Computed values

Formula	Space group	Case	Functional	Remark	Result	lab value
HfCl<sub>3</sub> (hafnium chloride)	P6<sub>3</sub>/mcm	at p = 2 GPa	DFT-LDA	doubtful	density of states within about 0.2 eV of the Fermi energy 0.352 states/eV per atom	-
In<sub>6</sub>WO<sub>12</sub> (indium tungsten oxide)	R-3	+2% [11-20] uniaxial strain	r2SCAN meta-GGA	-	atomic volume 12 Å^3/atom	unstrained In6WO12 (R-3): volume 12.19 Å³/atom (diffraction)
L1₁-ordered PtCu	-	-	DFT (PBEsol)	-	atomic volume 13 Å^3/atom	-
Ta<sub>2</sub>NbC<sub>3</sub> (tantalum niobium carbide)	P-6m2	-3% strain along [0001], no Poisson relaxation	r2SCAN meta-GGA	doubtful: the k-mesh, or the interpolation on it, may be too coarse	nearest-neighbor distance averaged over all atoms 2.133 Å; minimum first-shell distance around C 2.129 Å; maximum first-shell C–neighbour separation r<sub>max</sub> 2.143 Å	-
epsilon-GaTe	P-6m2	-	PBE+D3(BJ)	-	formation energy -0.3 eV atom⁻¹	GaTe (C2/m): formation enthalpy -78.8 kJ/mol (298 K, calorimetry)
PbCl<sub>2</sub> (lead chloride)	-	2D sheet, biaxial in-plane strain ε = +1.5%	DFT (PBE)	-	E<sub>vac</sub> − E<sub>CBM</sub> 4.5 eV	-
HfSnO<sub>4</sub> (hafnium tin oxide)	R-3m	-	LAK	-	formation energy -2.8 eV atom⁻¹	-
fcc Cu	-	-	r2SCAN meta-GGA	-	compression modulus 161 GPa	bulk modulus 140 GPa (fcc)
InB<sub>3</sub>N<sub>4</sub>	P-43m	-	MACE-MPA-0 (machine-learned potential)	-	formation energy -0.1 eV atom⁻¹	-
BiPbP<sub>12</sub> (bismuth lead phosphide)	P-1	-	DFT (PBE)	-	density of states within about 0.4 eV of the Fermi energy 0.363 states/eV per atom	-
Ge<sub>4</sub>TeSe<sub>3</sub>	R3m	+1.2% [0001] uniaxial strain	DFT (PBEsol)	-	cell parameter a 7.957 Å; lattice parameter c 10.20 Å; crystallographic density D<sub>x</sub> 5.835 g/cm^3; nearest-neighbor distance averaged over all atoms 2.672 Å; minimum first-shell distance around Ge 2.651 Å; maximum first-shell Ge–neighbour separation r<sub>max</sub> 3.081 Å	-
HfTaC<sub>2</sub> (hafnium tantalum carbide)	P4/mmm	-	RPBE	-	density of states within about 0.2 eV of the Fermi energy 0.264 states/eV per atom; mean magnitude of the group velocity on the Fermi surface 8.083 10⁵ m/s	-